DFT results

tetragonal Ag₂Cd₄PtRh (P4/mmm, #123) / r²SCAN+rVV10 / average volume per atom: 17 Å^3/atom
Rb2Mo3As3 (P-6m2) / r²SCAN+rVV10 / average volume per atom: 26 Å^3/atom
orthorhombic AuLi₂NaO₂ (Ibam, #72) / HSE06+D3 / average volume per atom: 11 Å^3/atom
cubic Cs₂NaSb (F-43m, #216) / r²SCAN+rVV10 / average volume per atom: 40 Å^3/atom
monoclinic BNaO₄Si (Pc, #7), without spin polarization / r2SCAN meta-GGA / average volume per atom: 11 Å^3/atom [experiment: BNaO4Si (P63): volume 10.25 Å³/atom (diffraction)]
NdMnNiGe2 (P42/mmc) / r2SCAN meta-GGA / average volume per atom: 18 Å^3/atom
rhombohedral S₄TaTl₃ (R32, #155) / r2SCAN meta-GGA / average volume per atom: 34 Å^3/atom [experiment: S4TaTl3 (I-43m): volume 28.20 Å³/atom (diffraction)]
triclinic PbS₂O₇ (lead pyrosulfate) (P-1, #2) / r²SCAN+rVV10 / average volume per atom: 13 Å^3/atom
tetragonal Mg₂Pa (I4/mmm, #139) / r2SCAN meta-GGA / average volume per atom: 24 Å^3/atom
Na2PdCl4 (P4/mmm) / r²SCAN+rVV10 / average volume per atom: 23 Å^3/atom [experiment: Na2PdCl4 (P4/ncc): volume 24.56 Å³/atom (diffraction)]
double perovskite barium indium tantalate / r²SCAN+U / average volume per atom: 14 Å^3/atom
Rb2ScCrF6 (Fm-3m) / r²SCAN+U / average volume per atom: 16 Å^3/atom